DFT results

| Crystal | Symmetry | System | Method | Remark | Calculated bandgap energy [eV] | lab value |
|---|---|---|---|---|---|---|
| ScGe2NbO8 | I-4m2, no. 119 | - | PBE0 | - | 5.59 | - |
| tetragonal calcium titanate perovskite | - | - | PBE+U | - | 2.65 | CaTiO3 (Pnma): band gap = 3.6 eV (approximate) |
| NbWSi4 | - | (001)-cut slab, around 12 Å in thickness | LDA | - | 0.00 | - |
| ZnCdHg10Te12 | P1 | - | PBEsol+D3 | - | 0.35 | - |
| alpha-HGaO2 | Pnma | - | HSE06@PBE | - | 5.35 | HGaO2 (α, orthorhombic, Pnma): optical gap = 5.27 eV (direct allowed, sol-gel film on quartz annealed at 300 C, UV-VIS absorption) |
| w-boron nitride | - | (11-20) surface, 12.8 Å thick | RPBE | - | 4.12 | bulk BN (hexagonal, P63/mmc): band gap = 6.4 eV (approximate) |
| Zn2Mg3O5 | C2/m, no. 12 | (100) surface, 8.6 Å thick | PBE+U | - | 0.00 | - |
| rock-salt aluminum nitride | - | (001) surface, 22.2 Å thick | HSE06+D3(BJ) | - | 4.26 | bulk AlN (P63mc): band gap = 6.3 eV (direct) |
| gamma-CuTi-type AgTi | - | (100) surface, 8.7 Å thick | PBE | - | 0.00 | - |
| LaNaOSe | R3m, no. 160 | (11-20) surface, 8.0 Å thick | r2SCAN | - | 2.86 | - |
| IrMn3 | P63/mmc, no. 194 | (10-10) surface, 4.5 Å thick | PBEsol | doubtful | 0.00 | bulk IrMn3 (L12 (AuCu3 type), Pm-3m): band gap = 0 eV (metallic, no gap) |
| Li2CN2 | I4/mmm | (100) surface, 7.4 Å film | PBE0@PBE | - | 5.29 | - |
| NbTaY2O8 | P1, no. 1 | - | r2SCAN | - | 3.16 | - |
| tetragonal germanium disulfide | I-42d, no. 122 | (110) surface, 5.9 Å thick | HSE06@PBE | - | 3.08 | bulk GeS2 (phase not stated): band gap = 3.4 eV |
| BiGaBa6O2 | P4/mmm, no. 123 | - | PBE | - | 0.00 | - |
| t-hafnium oxide | - | (100) surface, 8.9 Å thick | RPBE | - | 3.21 | HfO2 (phase not stated): band gap = 6.0 eV (gate oxide) |
| Ga5PAs2Sb2 | R3m, no. 160 | - | PBE | - | 0.00 | - |
| 2H-tantalum disulfide | P63/mmc, no. 194 | two-dimensional structure, 3 monolayers | r2SCAN+D3(BJ) | - | 0.00 | - |
| chalcopyrite copper aluminum ditelluride | - | (110) surface, 6.4 Å thick | HSE06 | - | 0.75 | bulk CuAlTe2 (I-42d): band gap = 2.18 eV (single crystal, 80 K, absorption edge from transmission and reflection) |
| Li2Sn5 | P4/mbm | - | LDA | - | 0.00 | - |
| HZO (HfZrO4) | I-4m2, no. 119 | (100) surface, 6.0 Å thick | HSE06@PBE | - | 5.62 | - |
| Sc6GaY3N10 | Pm, no. 6 | - | HSEsol | - | 1.22 | - |
| orthorhombic lithium magnesium nitride | - | (001) surface, 7.5 Å thick | PBE | - | 0.15 | bulk LiMgN (alloy, Fm-3m): band gap = 3.3 eV |
| AlInPAs | P3m1, no. 156 | (11-20) surface, 8.2 Å thick | HSE06@PBE | - | 2.08 | - |